With PBEsol, we obtain for HfTaTi$_{2}$Si$_{4}$ in Pmmm a mean atomic volume of 15.2 Å³ per atom. With PBE, we obtain for MnTe$_{2}$ in Pa$\bar{3}$ a bulk elastic modulus of 47 GPa. As measured, MnTe2 (Pa-3) has a bulk modulus of 34.6 GPa (high-pressure neutron powder diffraction).